- Ca6Tl2O [Fm-3m, cubic]: SevenNet-l3i5 (machine-learned potential) formation energy -0.8 eV/atom
- B2AsN [R3m, rhombohedral]: BEEF-vdW formation energy 0.1 eV/atom
- Li3PO4 [I-42m, tetragonal]: RPA@r2SCAN formation energy -2.6 eV/atom [experimental value: Li3PO4 (phase not stated): formation enthalpy -2095.8 kJ/mol (298.15 K)]
- HgGaAlSe3Te [P1]: PBEsol formation energy -0.5 eV/atom
- ordered In3P0.5Sb1.5Bi [Cm, monoclinic]: LDA (remark: doubtful: it includes the strain energy of another functional's geometry) formation energy 0.0 eV/atom
- TlSe-type In0.5Ga0.5Se, I4/mcm before relaxation: MACE-MPA-0 (machine-learned potential) formation energy -0.5 eV/atom
- RuGa2 [P4/mmm]: r2SCAN formation energy -0.3 eV/atom [experimental value: RuGa2 (Fddd): formation enthalpy -123 kJ/mol (powder, high-temperature direct synthesis calorimetry)]
- Co2FeAl4 [I4mm, tetragonal]: r2SCAN formation energy -0.2 eV/atom